Simulation summary

r2SCAN predicts that Si₂O₃F₂ in Fdd2, No. 43 has a calculated band gap of 6.73 eV.

r2SCAN predicts that Lu3Mn3Ga2Si in P-62m has a calculated band gap of 0.00 eV.

HSE06 gives MgH(BH₄) in I2₁2₁2₁, No. 24 a calculated band gap of 6.46 eV.

r2SCAN+rVV10 gives Bi₂MnTe₄ in R-3m, No. 166 a calculated band gap of 0.91 eV. As measured, it has a band gap of 0.17 eV (single crystal, 30 K, infrared interband onset).

HSE06 predicts that Ca2Mg(PO4)2·2H2O in P-1 has a calculated band gap of 7.40 eV.

GW (G0W0 from r2SCAN) gives SrSO₄ in Cmcm, No. 63 (start: r²SCAN) a calculated band gap of 9.35 eV.

r2SCANh gives Sr₂NbO₃N in Aem2, No. 39 a calculated band gap of 2.33 eV.

HSEsol gives CaMgPoTe in I2₁2₁2₁, No. 24 a calculated band gap of 2.87 eV.

r2SCAN predicts that CePtBe in Pnma, No. 62 has a calculated band gap of 0.00 eV.

DD-r2SCANH with spin-orbit coupling gives Au₂TeS in Pmn2₁, No. 31 a calculated band gap of 0.96 eV.

r2SCAN+D4 predicts that Mo₃SbTe₅ in P-3m1, No. 164 has a calculated band gap of 0.00 eV.

r2SCAN+U predicts that LiCaFeF₆ in P312, No. 149 has a calculated band gap of 3.95 eV.

GW (G0W0 from HSE06) gives KLuZnSe3 in Cmcm a calculated band gap of 3.96 eV.

HSE06 predicts that Na₂GaBO₄ in I-4, No. 82 has a calculated band gap of 5.71 eV.

r2SCAN+rVV10 gives Ba₄Fe₂Te₅I₄ in I4/m, No. 87 a calculated band gap of 0.56 eV.

HSE06 predicts that TaO2Cl2 in P2/c has a calculated band gap of 2.40 eV.

r2SCAN predicts that CaY₂S₄ in Imma, No. 74 has a calculated band gap of 1.77 eV.

evGW0 gives monoclinic YNbO₄ a calculated band gap of 5.93 eV. Measurements on YNbO4 (C2/c) find a band gap of 4.4 eV (transmittance).

HSE06 predicts that TlInP2Se6 in P-1 has a calculated band gap of 2.28 eV.

r2SCAN predicts that Mg2AlSi2N5 in Cmc21 (no spin) has a calculated band gap of 3.74 eV.

PBE gives K2LiAlF6 in R-3m a calculated band gap of 7.22 eV.

HSE06 gives KCo₂F₆ in F-43m, No. 216 a calculated band gap of 2.27 eV.

HSE06 predicts that KLiP₂O₆ in P2₁, No. 4 has a calculated band gap of 7.32 eV.

r2SCAN predicts that Ac₂MgSiO₆ in Fm-3m, No. 225 has a calculated band gap of 4.68 eV.

HSE06 predicts that alpha-FeF₃ has a calculated band gap of 5.54 eV.

HSE06 predicts that Mg₂TiO₄ in I4/mmm, No. 139 has a calculated band gap of 2.93 eV.

PBE predicts that KSbSiS₄ in P2₁, No. 4 has a calculated band gap of 2.28 eV.

r2SCAN predicts that Ti3Mn2Sb3O in P63/mcm has a calculated band gap of 0.00 eV.

HSE06 predicts that Rb₂Ag₂SnTe₄ in P2/c, No. 13 has a calculated band gap of 1.42 eV.

PBE predicts that YCoB in P4/nmm, No. 129 has a calculated band gap of 0.00 eV.

HSE06 gives CaCu₂S₂ in P-3m1, No. 164 a calculated band gap of 2.38 eV.

r2SCAN0 predicts that Fr₂NaLaCl₆ in Fm-3m, No. 225 has a calculated band gap of 7.51 eV.